compound, symmetry, system, functional, remark, result, measured
TiZrBa2O6, P4mm, "F incorporated on the O sublattice (next to 2 Zr), on 1 of 24 sublattice sites", DFT (PBE), -, energy of substitution 0.39 eV, -
Al3NbTi2(10-10) slab, P-3m1, 7.8 Å thin film, DFT (PBEsol), -, density of states N(E) averaged over approximately EF ± 0.2 eV 0.881 states/eV per atom, -
InLiBr2I2, P2/m, "two-dimensional crystal, 1 layer thick", PBE+D3(BJ), -, average nearest-neighbor distance 2.769 Å; distance between the outermost atomic planes 3.644 Å; unit cell dimension a 4.090 Å; lattice constant b 6.887 Å, -
Sb2SeTe2, R3m, "sheet, 1 layer", DFT-LDA, -, calculated lowest direct band-gap energy E_dir 0.864 eV, "bulk Sb2SeTe2 (R-3m): band gap 0.34 eV (296 K, optical transmission)"
Sn3HfS8, P-3m1, "two-dimensional crystal, 3L", HSE06@PBE, -, conduction band minimum below the vacuum level 5.55 eV, -
In5PSb4, R3m, "Si incorporated on the Sb sublattice (site 4 of 4), on 1 of 12 sublattice sites", DFT (PBEsol), doubtful: it relaxed to a cell whose proportions differ from the given one's by over 8%, density of states N(E) averaged over approximately EF ± 0.4 eV 0.137 states/eV per atom, -
GaAlO3, R-3, "(0001) surface, 4.4 Å film", DFT (PBEsol), -, conduction band minimum below the vacuum level 3.11 eV, -
cadmium metastannate, R32, "N incorporated on the O sublattice (4-fold site), 16.7% N substitution", HSE03, -, calculated width of the largest electronic gap close to EF 0.731 eV; calculated energy gap between occupied and unoccupied states 0.731 eV; net spin magnetization integrated over the cell 1 μB; maximum spin magnetic moment on a single atom 0.541 μB, undoped CdSnO3 (Pnma): optical gap 3.0 eV (at an unstated temperature)
Mo2W(0 0 1) slab, Fmmm, 6.7 Å thin film, DFT (PBE), -, average nearest-neighbor distance 2.680 Å; height difference between the highest and lowest nuclei in the film 4.323 Å; shortest interatomic contact 2.680 Å, -
RuNi2Si6, Immm, "(001) surface, 5.8 Å film", PET-MAD-S 1.6 (machine-learned potential), -, surface energy σ 1.75 J m-2, -
AlScN2(0 1 0) slab, Pmmn, 10.9 Å thin film, HSE06 hybrid DFT, -, calculated band gap 2.29 eV, -
wurtzite aluminum nitride, P6_3mc, "neutral Al vacancy, (0001) biaxial strain ε = -1.5%, 36-atom cell, N-rich limit", PET-OMat-S (machine-learned potential), -, E_form 6.63 eV, -
potassium aluminum molybdate(10-10) slab, P-3m1, 4.9 Å thin film, r2SCAN meta-GGA, -, average nearest-neighbor distance 1.801 Å; height difference between the highest and lowest nuclei in the film 6.753 Å; shortest interatomic contact 1.677 Å, -
Al2MgSi2, P-3m1, -, PET-OMat-S (machine-learned potential), -, formation energy per atom 0.00 eV per atom, -
NbTaAl2Sr4O12, I4/mmm, -, DFT (PBEsol), doubtful, average electron effective mass 0.40 m_0, -
Si3CGe2, P3m1, "P incorporated on the Ge sublattice (site 2 of 2), 12.5% P substitution", r2SCAN meta-GGA, -, density of states N(E) averaged over approximately EF ± 0.4 eV 0.159 states/eV per atom, -
MoWS2Se2, P3m1, "P incorporated on the S sublattice (site 1 of 4), on 1 of 12 sublattice sites", WC, -, calculated energy gap between occupied and unoccupied states 0.000 eV, -
Cu3Ni2, C2/m, -, DFT (PBEsol), -, unit cell dimension a 8.261 Å; lattice constant b 2.485 Å; lattice parameter c 6.094 Å; ρ_calc 9.395 g cm⁻³; average nearest-neighbor distance 2.455 Å; lattice angle β of the conventional cell 119.5 degrees, -
BSb, F-43m, "(110) surface, 7.5 Å film", r2SCAN+rVV10, doubtful: it includes the strain energy of another functional's geometry, surface energy σ 1.45 J m-2, -
Hg4MgTe5(1 0 0) slab, I-4m2, 9.2 Å thin film, PET-MAD-S 1.6 (machine-learned potential), -, surface energy σ 0.23 J m-2, -
HZO, Pmmn, -, HSE06@PBE, -, calculated lowest direct band-gap energy E_dir 6.213 eV, -
NiPdSi2(1 0 0) slab, Pmn2_1, 8.5 Å thin film, r2SCAN+rVV10, -, surface energy σ 1.92 J m-2, -
CoPd, -, "(001) film, about 9 Å thick ({311} on the underlying cubic axes), with Pt for the outermost Pd", DFT-LDA, -, work function Φ 5.64 eV, -
In5P4Sb(11-20) slab, R3m, 4.2 Å thin film, DFT (PBEsol), -, valence band maximum below the vacuum level 5.26 eV, -
AlInPAs(11-20) slab, R3m, 8.1 Å thin film, DFT (PBE), doubtful: it includes the strain energy of another functional's geometry, surface energy σ 0.51 J m-2, -
AlFeCo2, Fm-3m, -, DFT (PBEsol), -, net magnetization 1.24 Bohr magnetons per atom, "saturation moment per atom 1.175 μB (polycrystal, 10 K, M-H loop)"
L12 NiFe3, -, -, CHGNet 0.3.0 (machine-learned potential), -, average volume per atom 11.5 Å³/atom, -
rock-salt indium nitride(1 1 0) slab, Fm-3m, 8.2 Å thin film, DFT-LDA, -, calculated band gap 0.00 eV, "bulk InN (P63mc): band gap 0.7 eV (300 K, direct)"
face-centered cubic titanium(1 1 0) slab, -, 17.2 Å thin film, DFT (PBEsol), -, density of states N(E) averaged over approximately EF ± 0.2 eV 1.635 states/eV per atom, -
CdMg4S5(1 0 0) slab, I-4m2, 4.0 Å thin film, DFT (PBEsol), -, valence band maximum below the vacuum level 6.27 eV, -
MoWN2, P3m1, "neutral antisite Mo on the W sublattice (site 1 of 2), (0001) biaxial strain ε = -2%, 32-atom cell, relative to the pure elements", DFT (PBE), -, E_form -0.35 eV, -
Sn2AsI(11-20) slab, R-3m, 4.2 Å thin film, PET-MAD-S 1.6 (machine-learned potential), -, surface energy σ 0.22 J m-2, -